First-principles data

| Crystal | Symmetry | Case | Theory | Remark | Result | experiment |
|---|---|---|---|---|---|---|
| SnZn2Co3 | P-3m1 | - | optPBE-vdW | - | V/N 13.1 Å³ per atom | - |
| FeMo4W5 | P4/mmm | - | MS-PBEl | doubtful: it includes the strain energy of another functional's geometry | ΔH_f 0.03 eV/atom | - |
| MgSi2 | P42/mnm | - | DFT-LDA | - | V/N 22.7 Å³ per atom | - |
| ordered W0.75Mo0.25O3 | I4mm | at 3 GPa | mTASK | doubtful | directionally averaged hole effective mass (harmonic mean) 1.514 m₀ | - |
| InAu2SeS2 | Cc | - | r2SCAN meta-GGA | - | ΔH_f -0.28 eV/atom | - |
| TaCo2Al | Fm-3m | +2% biaxial strain in the (110) plane | WC | - | density of electronic states g(E) within roughly 0.2 eV on either side of the Fermi level 0.369 states/eV per atom; avg. Fermi velocity v_F 3.115 10⁵ m/s; spin polarization near the Fermi level 37.49 %; maximum spin magnetic moment on a single atom 0.989 μB; magnetocrystalline anisotropy K per atom (K > 0 for an easy axis) -0.041 meV/atom; uniaxial magnetocrystalline anisotropy constant K_u (positive for easy axis) -0.495 MJ/m³ | unstrained TaCo2Al (Fm-3m): ordered moment 0.75 μB (for Co) |
| 1T-palladium diselenide | - | initial structure: 1T (octahedral) | BLYP | doubtful: it includes the strain energy of another functional's geometry | total energy with respect to the Pnnm structure -12.88 meV/atom | - |
| TlHg2LiTe4 | I-42m | - | SG4 | - | V/N 33.9 Å³ per atom | - |
| Zn6S2Te3Se | P1 | at 2 GPa | DFT (PBEsol) | - | electron band mass 0.12 m₀ | - |
| CdSe (cadmium(II) selenide) | Fm-3m | - | r2SCAN+D3(BJ) | - | bulk elastic modulus 75 GPa | bulk modulus 74 GPa (6-coordinate, high-pressure phase) |
| CrVNb2 | P4/mmm | in the Nb2VMo lattice | DFT (PBEsol) | - | density of electronic states g(E) within roughly 0.2 eV on either side of the Fermi level 1.499 states/eV per atom; avg. Fermi velocity v_F 3.779 10⁵ m/s | - |
| C18Br6 | Fdd2 | - | HSE06+D3(BJ) | - | V/N 19.3 Å³ per atom | volume 19.28 Å³/atom (150 K, diffraction) |